Formula; Symmetry; System; Method; Volume [Å³ per atom]; experiment
Au2P2SeS3; P1; -; HSE06+D3(BJ); 21.0; -
magnesium peroxide (MgO2); Pnnm; -; CAM-B3LYP; 9.5; -
SrCaMgN6C6O6; R3; -; optB88-vdW; 10.3; -
LiHf4InC2; P-6m2; -; r²SCAN; 17.9; -
NaBa2AgBr6; R3; P = 1 GPa; r²SCAN; 32.7; -
CaZnSi2N4; I-4; -; PET-OMAD-S+D3(BJ) (machine-learned potential); 10.9; -
Al2STe2; I41md; -; AM05; 34.4; -
Pd4Au3Al; I4/mmm; -; HSE; 15.7; -
BeLi2Br4; I-42m; -; M06-SX; 25.6; -
NaAg2AlF6; R-3; -; GGA-PBEsol; 12.5; -
LaPdAgGa2; I-4m2; -; r²SCAN; 20.4; -
CsAuAlF6; C2; -; r²SCAN; 18.9; -
MgCuPd2; P4/mmm; -; MS1; 14.1; -
CsSiTe3; P-1; -; HSE; 41.7; -
Y3C2; P-3m1; -; rev-vdW-DF2; 20.6; -
AgInC4N4; P-43m; P = 1.5 GPa; LDA; 23.5; -
Zr6PtSb2; P-62m; +1.2% biaxial strain in the (11-20) plane; r2SCAN+SOC; 22.3; -
RbZn5; P6/mmm; -; BEEF-vdW; 22.8; -
CdI2-type hafnium disulfide; -; under biaxial strain of -0.75% in the (0001) plane; LDA; 20.6; -
CaAg2SnSe4; I-4; -; PET-MAD-S 1.6 (machine-learned potential); 29.6; -
tantalum pentoxide (Ta2O5); Cmmm; -; SevenNet-0 (machine-learned potential); 14.1; Ta2O5 (Pmmm): volume = 12.73 Å³/atom (diffraction)
Cs2Na2Cd2Te3Se; C2; -; optB88-vdW; 35.6; -
ScZr3N; Pm-3m; -; OFR2; 18.7; -
TiRh2Zn; Fm-3m; -; r²SCAN; 13.8; -